First-principles data

Formula & Symmetry & Method & Remark & Result & measured \\
\hline
Fe6NiPt & P4/mmm & PET-OMat-S (machine-learned potential) & doubtful: it relaxed to a cell whose proportions differ from the given one's by over 8% & mean atomic volume 12.3 Å^3/atom & - \\
ordered Ti$_{0.5}$Zr$_{0.5}$O$_2$ & Cmmm & LDA & - & computed band-gap energy 1.99 eV & Ti0.5Zr0.5O2 (alloy, Pbcn): band gap = 3.65 eV (diffuse reflectance at room temperature) \\